DFT results

Within HSE06@PBE, Mg1 O2 Zn1 (Pmn21, orthorhombic) ((001) biaxial strain, ε = -2%) is found to have a computed lowest direct band-gap energy E_dir of 3.645 eV. When Mg1 O2 Zn1 (alloy, P63mc) is measured, the band gap is 4.5 eV (film). Re2 S3 Se1 (P-6m2, hexagonal) was studied in rev-vdW-DF2, where its volume equals 18.0 Å^3/atom. Within DFT-PBEsol, BC8 C ((110) biaxial strain, ε = +2.4%) is found to have a me* of 0.43 m₀. In experiments on unstrained C (diamond, Fd-3m), the electron mass is 0.386 m_e (single crystal, conductivity, time-resolved cyclotron resonance). alpha-PbO ((001) biaxial strain, ε = +0.75%) was studied in DFT (LDA), where its lowest zone-centre optic mode frequency (negative when imaginary) equals 86.03 cm⁻¹.